DFT results

Q: What does r2SCAN+rVV10 give for Lu2Pt2BiSb in I-42d?
A: The mean atomic volume is 23.2 Å^3/atom.

Q: What does Boltzmann equation in r2SCAN+U, with Cu's mass set to 16 give for delafossite CuScO2 in R-3m (temperature: 300, mass of: Cu, mass: 16.0)?
A: The fraction of κ_L due to wave-like tunneling at 300 K from the r2SCAN+U Boltzmann transport equation with one element's atomic mass altered is 0.51 %, the τ_4ph⁻¹/τ_tot⁻¹ of heat-carrying modes (300 K, BTE, r²SCAN+U, modified mass for one element) is 16.5 %, the κ-weighted median phonon MFP at 300 K with mass substitution on one element (Boltzmann transport, r2SCAN with Hubbard U) is 152.9 nm, the a-axis lattice thermal conductivity at 300 K (BTE, r2SCAN+U, atomic mass of one element modified) is 27.52 W/mK, the lattice thermal conductivity along the b axis at 300 K (BTE, r2SCAN+U) with the atomic mass of one element modified is 27.52 W/mK and the κ_ph ∥ c (300 K, phonon BTE, r2SCAN+U, mass of one atomic species changed) is 41.24 W/mK.

Task: estimate the r2SCAN+rVV10 result for Li4PbTe3 in R-3m.
Answer: density 4.97 g/cm3, energy relative to competing phases 17 meV atom⁻¹ and crystal binding energy relative to isolated atoms 3.13 eV/atom

Task: estimate the an optimally tuned hybrid (PBE-based) result for Sc2WN4 in Fd-3m.
Answer: tuned short-range Fock exchange fraction α 15.7 % and spread of the WF selected for tuning 1.79 Å²

Task: estimate the r2SCAN result for Hf7GaO in P3m1.
Answer: magnetic moment per atom 0.00 μB per atom

Q: What does LDA give for YTaPt2Sn2 in I-42d (compare: mixture)?
A: The DFT-LDA atomic volume is 20.96 Å^3/atom and the energy of formation ΔE_f (DFT-LDA) is -0.865 eV/atom.

Task: estimate the HSE06 result for LaGdCuTiO6 in P21.
Answer: optical dielectric constant 4.87, wavenumber of the lowest optical phonon at the Γ point 73 cm⁻¹, highest Γ-point phonon frequency including LO–TO splitting 775 cm⁻¹, mean polar phonon frequency 175 cm⁻¹ and maximum principal refractive index n_max 2.23

Task: estimate the r2SCAN+rVV10 result for Sr4Bi3Br in Pm-3m.
Answer: minimum principal-axis plasma energy ħω_p,min 2.59 eV, second-largest principal plasma energy ħω_p as a fraction of the largest 1, solar absorptivity of a planar surface 64 %, daylight transmittance at a film thickness of 200 nm 7 %, plasmonic figure of merit −ε′/ε″ at 555 nm 0.00 and 555 nm reflectivity 13 %

Q: What does r2SCAN give for a (311)-oriented MnFe2Co surface in F-43m?
A: The surface energy per unit area is 2.34 J/m².

Task: estimate the r2SCAN result for a (110)-oriented In3Sn3Sb2 surface in P-4m2.
Answer: VBM depth below vacuum 4.37 eV

Q: What does r2SCAN+rVV10 give for a (1-10)-oriented PF3·2HF surface in P1?
A: The surface energy per unit area is 0.10 J/m².

Q: What does r2SCAN give for Al6O3N4 in P63/mmc?
A: The mean atomic volume is 9.9 Å^3/atom.

Task: estimate the r2SCAN+rVV10 result for Ta2As in P4/nmm.
Answer: spectral width of the hyperbolic region 0.00 eV, C* value in CIELAB colour space 2, color coordinate L* 77, a* value -2, b* color value (+ yellow, − blue) 1 and minimum principal-axis plasma energy ħω_p,min 3.45 eV

Task: estimate the r2SCAN+rVV10 result for BaSr3Ti4O12 in P4/mmm.
Answer: magnetic moment per atom 0.00 μB per atom

Q: What does r2SCAN give for CaTi3N4 in P63/mmc?
A: The mean atomic volume is 10.4 Å^3/atom.

Q: What does r2SCAN give for CrB-type CaSi?
A: The mean atomic volume is 23.6 Å^3/atom.
As measured, it has a volume of 24.22 Å³/atom (diffraction).

Q: What does r2SCAN give for CuAl3Sb2Te2 in P-4m2 (temperature: 300)?
A: The max. principal κ_L (300 K, BTE, r2SCAN) is 17.11 W/mK, the lattice contribution to the thermal conductivity at 300 K (directional average, single isotope per element, r2SCAN + BTE) is 15.34 W/mK, the proportion of heat-carrying phonon scattering due to four-phonon interactions in an r2SCAN BTE calculation at 300 K is 17.3 %, the mean free path above which phonons carry half of the heat at 300 K (Boltzmann transport, r²SCAN) is 127.9 nm, the κ_L along a at 300 K (BTE, r2SCAN) is 17.11 W/mK and the b-axis κ_l at T = 300 K obtained by solving the BTE with the r²SCAN functional is 17.11 W/mK.

Q: What does r2SCAN give for Li2Zr4N5 in P-3m1?
A: The mean atomic volume is 11.2 Å^3/atom.

Q: What does r2SCAN give for Zn3HfTaN5 in P21?
A: The K_0 is 155 GPa.

Task: estimate the r2SCAN result for CaPdO3 in Cmcm.
Answer: K_0 161 GPa

Task: estimate the r2SCAN+D4 result for Li2Ag4Te3 in P2/c.
Answer: magnetic moment per atom 0.00 μB per atom

Task: estimate the r2SCAN+rVV10, for the best-conducting or the mean polarisation result for Bi2Hg4TaF12 in P1.
Answer: lowest plasmon energy (best-conducting or mean polarization) 3.39 eV

Q: What does r2SCAN+rVV10 give for CdSnAsP in I212121?
A: The E_f is -0.17 eV/atom.

Task: estimate the r2SCAN+rVV10 result for the (130) surface of CsDyCdTe3 in Cmcm.
Answer: surface energy per unit area 0.39 J/m²